Within GGA-PBEsol, a neutral missing silicon atom (V_Si) in sinoite (disilicon dinitride oxide) (30-atom host supercell, chemical potentials taken from the elemental phases) is found to have a defect formation enthalpy ΔHf of 13.29 eV. Within r2SCAN meta-GGA, a (100) slab of titania(B) (C2/m, No. 12) (17.3 Å slab) is found to have a surface formation energy of 0.92 J/m2. Experimentally, TiO2 (rutile, P42/mnm) has a mean surface energy of 2.2 J/m² (surface enthalpy). inverse perovskite La3InN was studied in GGA-PBEsol, where its V/N equals 26.0 Å³ per atom. Experimentally, it has a volume of 26.96 Å³/atom (diffraction). A (010) slab of ordered Zr0.5Ti0.5Si2 (Amm2, No. 38) (9.0 Å slab) was studied in r2SCAN meta-GGA, where its E_vac − EF equals 4.43 eV. Within GGA-PBE, a (100) slab of Co2AgCu4 (C2/m, No. 12) (10.5 Å slab) is found to have a net magnetization of 0.50 Bohr magnetons per atom. rutile molybdenum(IV) oxide (P4_2/mnm, No. 136) was studied in GGA-PBE, where its V/N equals 11.6 Å³ per atom. As measured, it has a volume of 11.02 Å³/atom (diffraction). A (11-20) slab of CuPt-type In0.5Ga0.5P (8.0 Å slab) was studied in GGA-PBEsol, where its ionization energy equals 5.31 eV. Within mBJ, a neutral zinc antisite on the magnesium site (Zn_Mg) in ordered Mg0.5Zn0.5O (P-4m2, No. 115) (cell size N_atoms = 32) is found to have a calculated maximum bandgap in the neighbourhood of the Fermi energy of 3.606 eV and a calculated E_LUMO − E_HOMO of 3.606 eV. When Mg0.5Zn0.5O (alloy) is measured, the band gap is 4.5 eV (film, metastable solid solution). GaAl5P3As3 (P3m1, No. 156) was studied in GGA-PBEsol, where its Voigt–Reuss–Hill shear modulus equals 43.30 GPa, its Hill-averaged Young's modulus equals 109.8 GPa, its elastic constant C11 equals 145.2 GPa and its elastic constant C12 equals 50.41 GPa. Within PBE0@PBE, the (100) surface of Li3PS4 (I-42m) (5.5 Å film) is found to have a calculated direct gap Eg,dir of 4.615 eV. Within GGA-PBEsol, the (010) surface of Nb2WMo (Cmmm) (9.1 Å film) is found to have a mean NN distance of 2.708 angstrom, a slab thickness between the outermost nuclei of 6.856 angstrom and a minimum nearest-neighbour distance of 2.656 angstrom. Li2SiO3 (Cmc21) was studied in GGA-PBEsol, where its heat of formation equals -2.62 eV per atom. As measured, it has a formation enthalpy of -1648.1 kJ/mol (298 K). Ga3ScAl2N6 (P31m, No. 157) was studied in HSE06 hybrid DFT, where its calculated maximum bandgap in the neighbourhood of the Fermi energy equals 3.892 eV and its calculated E_LUMO − E_HOMO equals 3.892 eV. The (001) surface of BaHgPb (C2/m) (18.3 Å film) was studied in GGA-PBEsol, where its mean NN distance equals 3.170 angstrom, its slab thickness between the outermost nuclei equals 15.78 angstrom and its minimum nearest-neighbour distance equals 2.928 angstrom. B20 RuGe was studied in GGA-PBEsol, where its cell length a equals 4.830 angstrom. As measured, RuGe (P213) has a = 4.846 Å (FeSi type, x-ray diffraction). Within GGA-PBE, a slab model of the (100) surface of ordered Ga0.25Al0.75 (thickness ≈ 13 Å, indexed as {211} in the underlying cubic cell, Ge substituted for the outermost Ga) is found to have a mean NN distance of 2.800 angstrom, a vertical distance between the top and bottom atoms of 12.11 angstrom and a nearest-neighbour separation between a substitutional atom and the host film of 2.746 angstrom.